First-principles data

1. ordered GaTe₀.₅Se₀.₅ (space group P6₃mc), -1.6% biaxial strain in the (0001) plane: PET-OMat-S+D3(BJ) (machine-learned potential) (remark: without LO-TO splitting) maximum zone-center phonon frequency (no LO-TO splitting) 292 cm⁻¹
2. Ga₅ScB₂N₈ (space group P3m1): PET-OMat-S (machine-learned potential) (remark: without LO-TO splitting) maximum zone-center phonon frequency (no LO-TO splitting) 1148 cm⁻¹
3. Ga5Al3AsSb7 (space group Pmm2): PET-OMAD-S (machine-learned potential) (remark: without LO-TO splitting) maximum zone-center phonon frequency (no LO-TO splitting) 331 cm⁻¹
4. O3-NaCoO2 (space group R-3m): PBEsol (remark: without LO-TO splitting) maximum zone-center phonon frequency (no LO-TO splitting) 577 cm⁻¹; vs experiment: highest zone-centre phonon = 586 cm⁻¹ (powder, Raman scattering)
5. WMnAg₂O₆ (space group R3): SevenNet-0+D3(BJ) (machine-learned potential) (remark: without LO-TO splitting) maximum zone-center phonon frequency (no LO-TO splitting) 705 cm⁻¹
6. ZrTaCN (space group R3̄m): SevenNet-0 (machine-learned potential) (remark: without LO-TO splitting) maximum zone-center phonon frequency (no LO-TO splitting) 534 cm⁻¹
7. FeZr₅ (space group C2/m): SevenNet-l3i5 (machine-learned potential) (remark: without LO-TO splitting) maximum zone-center phonon frequency (no LO-TO splitting) 225 cm⁻¹
8. C10H9NO2 (space group P21), at 4 GPa: PET-OMAD-S+D3(BJ) (machine-learned potential) (remark: without LO-TO splitting) maximum zone-center phonon frequency (no LO-TO splitting) 3147 cm⁻¹
9. CS14 (space group R-3m), at 1.5 GPa: rVV10 (remark: without LO-TO splitting) maximum zone-center phonon frequency (no LO-TO splitting) 1483 cm⁻¹
10. C₁₂H₄F₄At₂O₂ (space group P1̄): rVV10 (remark: without LO-TO splitting) maximum zone-center phonon frequency (no LO-TO splitting) 3132 cm⁻¹
11. PbSn₄SiN₂ (space group P2/m): r2SCAN (remark: without LO-TO splitting) maximum zone-center phonon frequency (no LO-TO splitting) 436 cm⁻¹
12. ZnIr₃V₂ (space group P4/mmm): PET-MAD-S 1.6 (machine-learned potential) (remark: without LO-TO splitting) maximum zone-center phonon frequency (no LO-TO splitting) 299 cm⁻¹